Calculated properties

Compound & Space group & Method & V/N [Å3/atom] & observed \\
\hline
cubic perovskite calcium stannate & Pm-3m, #221 & rigid-ion Morse (force field) & 12.9 & volume 12.28 Å³/atom (diffraction) \\
CuO & P42/mmc & MACE-MPA-0 (machine-learned potential) & 11.2 & CuO (C2/c): volume 10.13 Å³/atom (diffraction) \\